1. alpha-NaFeO2-type HfSrN₂ in R-3m: DD-r2SCANH with spin-orbit coupling computed band gap 1.23 eV
2. Bi₂Ba₃TeO₉ in P-3c1: HSE06 computed band gap 3.11 eV
3. Al₂SrO₄ in P2₁: TASK computed band gap 6.93 eV; vs measured: band gap 6.5 eV
4. AuCa₂Sr in Pnma: r2SCAN computed band gap 0.00 eV
5. Na2Cd3Cl8 in R-3m: HSE06 computed band gap 5.03 eV
6. MgB₂O₄ in Pbcn: HSE06 computed band gap 7.04 eV
7. SrZn2O3 in Cmc21: DD-r2SCANH with spin-orbit coupling computed band gap 4.44 eV
8. rocksalt TiC: r2SCAN computed band gap 0.00 eV
9. Al₂CaO₄ in P2₁/m: r2SCAN computed band gap 5.70 eV
10. BiLuSr₂O₆ in P2₁/c: r2SCAN computed band gap 2.47 eV
11. Sc6Os7Al16 in Fm-3m: r2SCAN computed band gap 0.00 eV
12. Be₃ZnTe₄ in I-42m: HSE06 computed band gap 2.75 eV
13. spinel Cr₂ZnO₄: r2SCAN computed band gap 2.64 eV
14. ordered ZnTe₀.₁₂₅Se₀.₈₇₅ in P-4m2: r2SCAN computed band gap 1.71 eV
15. GaPO₄ in P6₂22: G0W0 with spin-orbit coupling computed band gap 8.35 eV; vs measured: GaPO4 (P3121): band gap 7.1 eV
16. BeCdS₂ in Pna2₁: r2SCAN computed band gap 3.04 eV
17. La2AuZnGe2 in Pmm2: r2SCAN computed band gap 0.00 eV
18. AlGeSe in R-3m: HSE06 computed band gap 1.38 eV
19. scheelite HfGeO₄: DD-r2SCANH with spin-orbit coupling computed band gap 7.21 eV
20. C38-type AlMnGe: r2SCAN computed band gap 0.00 eV; vs measured: band gap 0 eV (metallic, no gap)
21. Mo₅Nb₃ in P4/mmm: r2SCAN computed band gap 0.00 eV
22. wurtzite-derived MgGeN₂: DD-r2SCANH with spin-orbit coupling computed band gap 4.95 eV; vs measured: MgGeN2 (Pna21): band gap 4.28 eV (film, optical transmittance)
23. Cd₃Te₂S in Cc: HSE06 computed band gap 1.49 eV
24. ordered Ga₀.₅Al₀.₅N in P3m1: r2SCAN+rVV10 computed band gap 3.39 eV